| crystal | space group | system | lab value | functional | calculated bandgap [eV] |
|---|---|---|---|---|---|
| C₃H₃N₇O₃ | P-1 | under biaxial strain of +1.6% in the (100) plane | - | rVV10 | 2.8 |
| Ga2NSb | P3m1 | at 15 GPa | - | PBEsol | 0.0 |
| ordered Sn₀.₅Ge₀.₅Bi₂Se₄ | - | 2D sheet, strained +1% along both in-plane axes | - | rev-vdW-DF2 | 0.0 |
| C8H12S4 | P-1 | - | - | B1WC | 2.8 |
| RbMgInTe₂ | Cmme | - | - | AM05 | 0.0 |
| Cs₆H₄ClF | C2/m | - | - | evGW0@r2SCAN | 5.5 |
| Ti₂Ni₃Si₄ | P-3m1 | - | - | LDA (VWN) | 0.0 |
| K₂CuC₂O₆ | Fdd2 | at 6 GPa | - | HISS | 5.0 |
| YGaN₂ | P3m1 | fixed InGaN₂ cell | - | GW (G₀W₀@PBE) | 2.4 |
| ThSeF₂ | Pmmn | - | - | mTASK | 3.0 |
| Zr6GaP2 | P-62m | +1.5% biaxial strain in the (0001) plane | - | HSE06 | 0.0 |
| BaAl₂O₄ | P6₃22 | ε_[0001] = +1.2%, uniaxial | unstrained BaAl2O4 (P63): band gap 5.8 eV (approximate) | B3PW91 | 6.0 |
| ordered PbS₀.₂Te₀.₈ | R-3m | (11-20)-plane biaxial strain: +2.25%, cell clamped out of plane | - | HSE06 | 1.1 |
| Ca2MgAuN | P4/mmm | on the lattice of Ca2MgZnN | - | AM05 | 0.0 |
| MnRhAsO | Pmmn | spins up-down-up-down | - | HSE06 | 0.0 |
| Nb₂IrAl₅ | C2/m | - | - | HSE06 | 0.0 |
| AgBC₄PN₃ | R3m | ε_[11-20] = -1.2%, uniaxial | - | PBE0-1/3 | 6.5 |
| Ba2ZrS2Te2 | I4/mmm | +3% uniaxial strain along [001], other dimensions held | - | PBEsol | 0.0 |
| double perovskite Ba₂CoWO₆ | - | - | optical gap 2.6 eV (single crystal, surface photovoltage at room temperature) | LDA | 0.0 |
| CaAuSb | P63mc | +1.6% biaxial strain in the (10-10) plane | - | rVV10 | 0.0 |
| LaLuAl₂O₆ | P4/mmm | - | - | vdW-DF2 | 3.4 |
| CaHgGe | P6₃mc | - | - | HSE06 | 0.0 |
| NaCoRhF₆ | P312 | - | - | HSE06 | 3.7 |
| Hg₃Zn₃SSe₅ | P3m1 | under biaxial strain of +1.2% in the (0001) plane | - | HSE06 | 0.6 |
| Al2SSeTe | Cm | - | - | DD-RSH-CAM | 2.5 |
| Ba₂SrCdTe₄ | Imma | Imma configuration, 62% heteroatomic pairs | - | HSE06 | 1.6 |
| delafossite CuMnO₂ | R-3m | - | - | HSE06 | 0.0 |
| C₂H₆Zn | P2₁/c | fixed C₂H₆Cd cell | - | HSE06+D3 | 5.4 |
| ordered Mg₀.₅Zn₀.₅Se₀.₇₅Te₀.₂₅ | P3m1 | - | - | HSE06 | 1.7 |
| FeIn | P6/mmm | spin-parallel state | - | WC | 0.0 |
| L12 FePd₃ | - | spin-unpolarized | FePd3 (Pm-3m): band gap 0 eV (a metal, no gap) | vdW-DF-cx | 0.0 |
| NbFe3Te4 | P-43m | - | - | r2SCAN | 0.6 |